Rb2Cu2GeS4 [C222] | rev-vdW-DF2 | volume: 24.6 Å³ per atom
GaIrTi [F-43m] | r2SCAN | energy of formation: -0.62 eV per atom
AsHSi [P3m1] | derived from a calculation of effective masses (r2SCAN on HSE06+D3's structure, without spin-orbit coupling) | mean hole mass within the layers in r2SCAN: 1.56 mₑ
BaNa₄P₂ [R-3m] | r2SCAN+rVV10 | volume: 25.0 Å³ per atom
cesium monoxide (Cs₂O) [P-31m] | r2SCAN+rVV10 | volume: 32.0 Å³ per atom [measured: Cs2O (R-3m): volume = 33.10 Å³/atom (diffraction)]
Pb₂Se₂SnTe [P-3m1] | r2SCAN | electronic permittivity: 24.63
SrCd2P2 [P-3m1] | an optimally tuned hybrid (PBE-based) | tuned share of exact exchange at short range: 19.4 % | spread of the Wannier function that it's tuned on: 3.88 Å²
NaPSi [R3m] | PBE, averaged at 300 K | mean hole mass: 0.50 mₑ
LiSrLaI6 [P-31c] | r2SCAN | theoretical least direct gap: 3.38 eV
Li2TiCl6 [C2/m] | r2SCAN+rVV10 | density: 2.40 g/cm³ | energy above competing phases: -3 meV/atom | cohesive energy: 3.78 eV/atom
BaLiP [P2₁3] | r2SCAN+rVV10 | net moment: 0.00 μB per atom
potassium monoxide (K₂O) [Pnma] | an independent-particle absorption spectrum (r2SCAN, shifted to HSE06's gap) | birefringence at 589 nm: 0.019 | refractive index at 589 nm: 1.76 | theoretical height of the onset of absorption above the band gap: 0.25 eV
AgAsK₂ [Cmcm] | r2SCAN+rVV10 (remark: without LO-TO splitting) | top optical phonon: 228 cm⁻¹
Cs₈F₄₈SbTa₇ [R-3] | r2SCAN | energy of formation: -3.42 eV per atom
Bi2NbO4(AsO4) [I-4] | an optimally tuned hybrid (PBE-based) | tuned share of exact exchange at short range: 20.1 % | spread of the Wannier function that it's tuned on: 1.11 Å²
LaNaSe₄Sn [Ama2] | HSE06 | theoretical band gap: 2.53 eV
Al₂KNaSe₄ [C2] | r2SCAN+rVV10 | density: 3.30 g/cm³ | energy above competing phases: 41 meV/atom | cohesive energy: 3.78 eV/atom
NbOsSn [F-43m] | PBEsol | rise of pressure for each kelvin at fixed volume and 300 K by PBEsol: 3.76 MPa/K | absolute value of the mean linear thermal expansion at 300 K by PBEsol: 6.9 10⁻⁶/K
SrGa [Pm-3m] | r2SCAN | density: 4.42 g/cm³ | energy above competing phases: 106 meV/atom | cohesive energy: 2.71 eV/atom | states at Fermi level: 0.13 per eV per atom
Au₂Pd [C2/m] | linear response in r2SCAN | electron-phonon coupling λ in r2SCAN: 0.11
AcPt2 [Fd-3m] | r2SCAN | net moment: 0.00 μB per atom
InO₆Y₃ [Ia-3] | r2SCAN | mean electron mass: 0.39 electron masses
KS₂Sb [C2/c] | r2SCAN | density-of-states mass of the electrons: 1.455 mₑ | electron mass in the lightest direction: 0.447 mₑ | electron mass in the heaviest direction: 4.108 mₑ | electrons' distance to the next band at their edge: 0.12 eV | density-of-states mass of the holes: 1.12 mₑ | hole mass in the lightest direction: 0.807 mₑ
BaN [C2/m] | r2SCAN+D3 | largest atomic moment: 0.24 μB | magnetisation: 0.00 T | lead of parallel spins over the best other order: -53 meV per magnetic atom